Calculated properties

TiTa$_2$N$_3$ (titanium tantalum nitride) [I4/mmm, No. 139], (001) slab, film 19.5 angstroms in thickness
functional: PET-OMAD-S (machine-learned potential)
surface energy: 0.96 J/m^2

ordered Na$_2$Mg$_{0.5}$Zn$_{0.5}$SiO$_4$ [P1, No. 1]
functional: MACE-MPA-0 (machine-learned potential)
V/N: 13.2 Å³/atom

InS [C2/m], sheet, 1 layer
functional: PBEsol+D3
VBM depth below vacuum: 5.75 eV

CoAlO3 [R-3], (0001) surface, 12.9 Å film
functional: DFT (PBEsol)
surface energy: 1.64 J/m^2

CrGaS2Br2 [Pmm2], sheet, 1 layer
functional: DFT (PBE)
maximum atom-resolved spin moment: 3.210 Bohr magnetons

ordered Ge$_{1.5}$Si$_{1.5}$N$_4$ [P$\bar{6}$, No. 174], neutral Si-on-Ge antisite defect ($\mathrm{Si_{Ge}}$), relative to the pure elements, supercell of 28 atoms
functional: DFT (PBE)
formation enthalpy: -2.34 eV

BiCa$_4$OSb [Cmcm, No. 63]
functional: DFT (r2SCAN)
V/N: 26.1 Å³/atom

Zr2NbMoN4 [Pmm2], neutral Zr vacancy (site 2 of 2), 32-atom cell, from the pure elements
functional: SevenNet-0 (machine-learned potential)
formation enthalpy: 2.98 eV

AgAl4 [R-3m], (10-11) surface, 10.0 Å film
functional: DFT (PBEsol)
remark: doubtful
density of states within about 0.2 eV of the Fermi energy: 0.311 states/eV per atom

ordered Hf$_{0.5}$Zr$_{0.5}$Si [Pmc2$_1$, No. 26]
functional: DFT (PBEsol)
cell parameter a: 3.765 angstrom
b-axis length: 5.240 angstrom
cell length c: 6.888 angstrom
calculated density: 7.965 g/cm³
average nearest-neighbor distance: 2.578 angstrom
minimum nearest-neighbour distance: 2.454 angstrom

HfS$_2$Se$_2$Sn [Pm, No. 6], two-dimensional crystal, 1 ML
functional: DFT (PBE)
remark: doubtful
vacuum work function: 5.96 eV

Ti8N5 [P-4m2], O substituting for N (site 2 of 4), 1 in 10
functional: DFT (PBEsol)
substitution energy: -1.49 eV

ordered Ge$_{0.5}$Si$_{0.5}$O$_2$(110) surface [C222$_1$, No. 20], film 10.2 angstroms in thickness
functional: DFT (LDA)
calculated direct gap E$_g$,dir: 3.905 eV

zinc-blende SZn(110) surface, film 3.8 angstroms in thickness
functional: DFT (PBE)
conduction band minimum below the vacuum level: 3.17 eV
experimental value: electron affinity 3.8 eV ((110) face, photoemission ionisation energy minus band gap)

As$_2$Ga$_3$P [I$\bar{4}$m2, No. 119], neutral Ga vacancy ($\mathrm{V_{Ga}}$) (next to 2 As and 2 P), relative to the pure elements, supercell of 30 atoms
functional: DFT (LDA)
remark: doubtful: it includes the strain energy of another functional's geometry
formation enthalpy: 3.89 eV

ordered Sn$_{0.5}$Si$_{0.5}$O$_2$, (100) thin film, ~9 Å thick, indexed on the ordered crystal's axes, outermost O replaced by Se
functional: DFT (PBE)
VBM depth below vacuum: 5.15 eV

TaWSe4, Fe substituting for Ta in a sheet, 1 in 6
functional: DFT (PBE)
vacuum work function: 5.18 eV

ClCsI$_2$Sn [P4/mmm, No. 123]
functional: DFT (r2SCAN)
V/N: 43.7 Å³/atom

ordered Hg$_{0.5}$Zn$_{0.5}$Se(11$\bar{2}$0) surface [P3m1, No. 156], film 4.2 angstroms in thickness
functional: DFT (LDA)
remark: doubtful: it includes the strain energy of another functional's geometry
surface energy: 0.26 J/m^2

ZrNbC$_2$ (zirconium niobium carbide) [R$\bar{3}$m, No. 166], (11$\bar{2}$0) slab, film 9.6 angstroms in thickness
functional: DFT (PBE)
vacuum work function: 3.54 eV

Rb$_2$Sn$_2$O$_3$ (rubidium tin oxide) [R$\bar{3}$m, No. 166], neutral Rb vacancy ($\mathrm{V_{Rb}}$) (site 2 of 2), 28-atom supercell
functional: hybrid DFT (HSE06)
calculated largest gap near E$_F$: 1.752 eV
calculated E$_{gap}$ (HOMO-LUMO): 0.000 eV
net spin magnetization integrated over the cell: 1 Bohr magnetons
maximum atom-resolved spin moment: 0.063 Bohr magnetons

L10 AuPd
functional: PET-MAD-S 1.6 (machine-learned potential)
K$_0$: 141 GPa

Sc3GaN4 [I4/mmm]
functional: PET-OMat-S (machine-learned potential)
formation energy from the elements: -1.44 eV/atom

Na$_6$S$_2$Se$_2$Zn [Cmc2$_1$, No. 36]
functional: PET-OMat-S (machine-learned potential)
V/N: 23.5 Å³/atom